First-principles data

| Compound | Symmetry | Case | experiment | Functional | Remark | Electron band mass [mₑ] |
|---|---|---|---|---|---|---|
| hexagonal zinc sulfide (ZnS) | #186 | - | ZnS (phase not stated): electron mass = 0.27 m_e (300 K, zincblende and wurtzite not distinguished) | GGA-PBEsol | - | 0.17 |
| Mo2SSe2Te | P3m1 | +0.75% biaxial strain in the (0001) plane | - | GGA-PBEsol | doubtful: the gap is so narrow that the bands may be inverted | 0.60 |
| tetragonal strontium titanium oxide (SrTiO3) | #99 | ε_biax = -0.8% in the (001) plane | SrTiO3 (Pm-3m): electron mass = 1.5 mₑ (a cyclotron mass, at a low temperature, by quantum oscillations, on electron-doped single crystals) | GGA-PBEsol | - | 0.55 |
| rhombohedral yttrium scandium indium nitride (YSc2In2N5) | #160 | ε_biax = -1.5% in the (0001) plane | - | WC | - | 0.52 |
| W2MoS6 | - | sheet, +4.8% uniaxial strain along a shortest lattice vector, other dimensions held | - | GFN1-xTB (tight binding) | - | 0.44 |
| rhombohedral LaSbIn2O6 | #155 | - | - | GGA-PBEsol | - | 0.62 |
| tetragonal cesium sodium gold chloride (Cs2NaAuCl6) | #139 | (110)-plane biaxial strain: +2.4%, cell clamped out of plane | - | PBE+D3(BJ) | - | 1.71 |
| InSbSe3 | - | two-dimensional crystal | - | DFT-LDA | - | 0.14 |
| triclinic Cd2B2O5 | #2 | - | - | GGA-PBE | - | 0.43 |
| SiGe5N8 | Pm | - | - | r²SCAN | - | 0.29 |
| zircon-type ScPO4 | - | ε_biax = -0.5% in the (001) plane | - | GGA-PBEsol | doubtful | 2.24 |
| tetragonal lithium scandium cobalt hydride (LiScCoH5) | #129 | - | - | PW91 | doubtful: the gap is so narrow that the bands may be inverted | 0.49 |
| ZrGeO4 | P-4m2 | - | - | GGA-PBE | - | 0.25 |
| orthorhombic ZrSiO4 | #38 | - | - | DFT-LDA | - | 0.67 |
| tetragonal barium strontium tin oxide (BaSr2Sn3O9) | #123 | - | - | r²SCAN | - | 0.22 |
| monoclinic W2SSe3 | #12 | - | - | r²SCAN+D3(BJ) | doubtful | 0.51 |
| rock-salt NaBr | Fm-3m | -1.2% biaxial strain in the (001) plane | - | AM05 | - | 0.32 |
| monoclinic magnesium cadmium zinc sulfide (MgCdZn2S4) | #6 | - | - | GGA-PBE | - | 0.19 |
| orthorhombic Ba2SiO4 | #62 | 3 GPa | - | GGA-PBE | - | 0.65 |
| rhombohedral Al2PAs | #160 | - | - | r²SCAN | - | 0.32 |
| cubic Ti-Co-Bi compound TiCoBi | #216 | at the lattice parameters of ZrCoBi | - | mBJ | doubtful | 1.36 |
| tetragonal lead titanium tin oxide (Pb2TiSnO6) | #99 | ε_biax = +2.4% in the (110) plane | - | GGA-PBE | - | 0.51 |
| α-Ga2O3 | #167 | uniaxial ε_[0001] = +2%, ε⊥ = 0 | Ga2O3 (alpha (corundum, rhombohedral), R-3c): electron mass = 0.316 m_e (film, along c, infrared ellipsometry) | GGA-PBEsol | - | 0.22 |
| monoclinic SnGe7Se8 | #8 | ε_biax = +0.8% in the (001) plane | - | r²SCAN+rVV10 | - | 0.25 |